Computed values

Formula & Space group & System & Theory & V/N [Å^3/atom] & observed \\
\hline
SrNi2O4 & P21/m & - & r2SCAN+U & 12.1 & - \\
Rb$_4$AgCuTiF$_{12}$ & I4$_1$md & - & r2SCAN+U & 16.9 & - \\
LaRh2 & P6/mmm & - & DFT (r2SCAN) & 22.0 & LaRh2 (Fd-3m): volume = 18.49 Å³/atom (diffraction) \\
titanium tantalum nitride Ti$_8$Ta$_6$N$_{11}$ & R$\bar{3}$m & - & DFT (r2SCAN) & 10.9 & - \\
cobalt chromium zirconium oxide CoCrZrO$_5$ & Cc & - & r2SCAN+U & 11.0 & - \\
Be$_2$AlGe$_2$N$_5$ & C222$_1$ & - & DFT (r2SCAN) & 9.5 & - \\
silica & Ama2 & - & DFT (r2SCAN) & 15.1 & SiO2 (P3221): volume = 12.57 Å³/atom (diffraction) \\
Cs$_3$Li$_2$Al$_3$TiF$_{18}$ & R3m & - & DFT (r2SCAN) & 16.6 & - \\
TiIrO4 & P21/c & - & DFT (r2SCAN) & 10.4 & - \\
magnesium tin boride Mg$_4$SnB$_2$ & Cm & - & DFT (r2SCAN) & 16.7 & - \\
strontium tin oxide Sr$_4$SnO$_5$ & I4/mmm & - & DFT (r2SCAN) & 18.9 & - \\
Cs$_{10}$CrAs$_{14}$O$_4$I$_2$ & P1 & NSP calculation & r2SCAN+rVV10 & 35.6 & - \\
bismuth cobalt tin oxide Bi$_2$CoSnO$_6$ & P$\bar{1}$ & - & r2SCAN+U+rVV10 & 14.7 & - \\
strontium yttrium selenide Sr$_2$Y$_2$Se$_5$ & C2/m & NSP calculation & DFT (r2SCAN) & 30.6 & - \\
Sr-Pb-Sn compound SrPbSn & P2/m & - & r2SCAN+rVV10 & 33.4 & - \\
molybdenum selenide MoSe & P2$_1$/m & - & r2SCAN+rVV10 & 19.3 & - \\
Ga2TaO5 & Pna21 & - & DFT (r2SCAN) & 11.8 & - \\
chromium vanadium oxide Cr$_2$VO$_5$ & C2/c & - & r2SCAN+U & 10.0 & - \\
B4 zinc oxide & - & NSP calculation & r2SCAN+rVV10 & 11.7 & ZnO (P63mc): volume = 11.90 Å³/atom (293 K, diffraction) \\
yttrium nickel titanium sulfide YNiTiS$_5$ & P$\bar{1}$ & - & r2SCAN+rVV10 & 19.6 & - \\
ZnGeO$_2$ & R3m & - & DFT (r2SCAN) & 12.8 & - \\
Mg$_2$BeSiBPN$_6$ & P1 & - & DFT (r2SCAN) & 8.9 & - \\
nickel zirconium selenide NiZrSe$_5$ & P2$_1$/m & - & r2SCAN+rVV10 & 22.4 & - \\
bismuth platinum oxide BiPt$_6$O$_8$ & Pm$\bar{3}$ & - & DFT (r2SCAN) & 12.8 & - \\